First-principles data

With HSE06+D3, we obtain for K2HfI6 [No. 148] an average volume per atom of 43 Å³/atom. With HISS+SOC, we obtain for Fr4ZnP2 [No. 166] an average volume per atom of 45 Å³/atom. With r2SCAN, we obtain for Mo2VC2 [R-3m] a ρ_calc of 8.038 g/cm3, a mean nearest-neighbor separation of 2.095 Å, a unit-cell edge length a of 2.971 Å, a cell length c of 21.64 Å and a mean distance between the molybdenum site and the 3 closest atoms of 2.095 Å. With rVV10, we obtain for AuTlBr4 [No. 12] (remark: doubtful) a harmonic mean of the directional hole effective masses of 0.927 m0. Calculations on ordered Mg0.6Cd0.4Se [No. 119] with PBEsol yield an average volume per atom of 27 Å³/atom. With HSE06, we obtain for Al3NP2 [No. 186] (pressurized to 5 GPa) a calculated band-gap energy of 1.0 eV. Calculations on lithium hydrogen selenide [No. 9] (+0.8% strain applied along the [001] axis) with optB88-vdW yield a calculated min. direct gap of 2.663 eV. Calculations on bromine pentafluoride [No. 36] (pressurized to 4.5 GPa) with PBEsol+D3(BJ) (remark: without LO-TO splitting) yield a maximum zone-center phonon frequency (no LO-TO splitting) of 673 cm⁻¹. With MS-B86bl, we obtain for ordered AlP0.8As0.2 [No. 119] (remark: doubtful) an electron band mass of 0.35 m0. With GLLB-SC, we obtain for Cd4SSeTe2 [No. 111] an electron band mass of 0.10 m0. Calculations on silver bismuthate [No. 12] with LDA yield an average volume per atom of 14 Å³/atom. Experimentally, AgBiO3 (R-3) has a volume of 14.81 Å³/atom (diffraction). Calculations on Ag2CuAl [P4mm] with HSE06 yield a lowest ω_opt(Γ) (< 0 if imaginary) of 93.14 cm⁻¹.